Simulation summary

NiCo<sub>2</sub>B (space group #62) by GGA-PBEsol -> crystallographic density D<sub>x</sub> 8.603 g/cm³, average nearest-neighbor distance ⟨d<sub>NN</sub>⟩ 2.013 Å, a 5.154 Å, length of lattice vector b 6.528 Å, c lattice constant 4.299 Å, mean bond length between the Ni site and its 2 nearest neighbours 2.017 Å
GdGa<sub>2</sub>AlO<sub>6</sub> (space group #146), +1.5% [0001] uniaxial strain by r2SCAN+D3(BJ) -> net magnetic moment μ 0.70 Bohr magnetons per atom
CdSnF<sub>4</sub> (space group #166) by LDA -> Hill shear modulus 25.83 GPa, polycrystalline Young's modulus (Hill) 71.51 GPa
Cd<sub>2</sub>SSe (space group #8), Cm ordering, 56% unlike pairs by revPBE+D3(BJ) -> ΔH<sub>f</sub> -0.60 eV per atom
AlGa<sub>2</sub>SbAs<sub>2</sub> (space group #156) by HSE06 -> calculated VBM–CBM gap 0.69 eV
Fe<sub>3</sub>Co<sub>3</sub>Si<sub>2</sub> (space group #160), biaxial ε<sub>∥</sub> = -3%, (0001) plane by LDA -> net magnetic moment μ 1.30 Bohr magnetons per atom; vs lab value: unstrained Fe1.5Co1.5Si (alloy, Fm-3m): saturation moment per atom 1.405 μB (1.8 K, SQUID magnetometry)
HfZrSn<sub>2</sub>S<sub>8</sub> (space group #12), -0.5% [010] uniaxial strain by r²SCAN -> maximum first-shell bond length around zirconium 2.621 Å, mean ε<sub>trans</sub> 0.117 %
ScInGaN<sub>3</sub> (space group #156), +1.5% [1-100] uniaxial strain by PET-MAD-S 1.6 (machine-learned potential) -> average volume per atom 13.9 Å^3/atom
SnGe2Se3 (space group Cm) by LDA (remark: doubtful: the gap is so narrow that the bands may be crossed or inverted) -> calculated VBM–CBM gap 0.06 eV
Ta2Nb2V3N7 (space group C2/m), +2.4% biaxial strain in the (001) plane, other dimensions held by GGA-PBEsol -> density of states within about 0.4 eV of the Fermi energy 0.611 states/eV per atom, E<sub>strain</sub> 21.73 meV per atom, mean in-plane stress σ<sub>∥</sub> (positive = tensile) 14.07 GPa
sinoite (disilicon dinitride oxide), under uniaxial strain of +2.4% in the [010] direction, other dimensions fixed by GGA-PBE -> E<sub>strain</sub> 5.265 meV per atom, stress along the uniaxial loading direction (positive for tension) 6.110 GPa
zirconium titanate (ZrTiO<sub>4</sub>) (space group #18), biaxial ε<sub>∥</sub> = -1.5%, (010) plane by GLLB-SC -> calculated minimum direct energy gap 4.827 eV; vs lab value: unstrained ZrTiO4 (alloy, Pbcn): band gap 3.65 eV (diffuse reflectance at room temperature)